First-principles data

Compound & Symmetry & Case & Functional & Cell volume per atom [A^3/atom] & measured \\
\hline
triclinic C4H20B4I2N2O6 & #2 & at 3 GPa & r2SCAN+D3(BJ)-ATM+SOC & 8.8 & - \\
Pb3GeO5 & P-43m & - & r2SCAN & 17.1 & Pb3GeO5 (P21): volume = 16.69 Å³/atom (diffraction) \\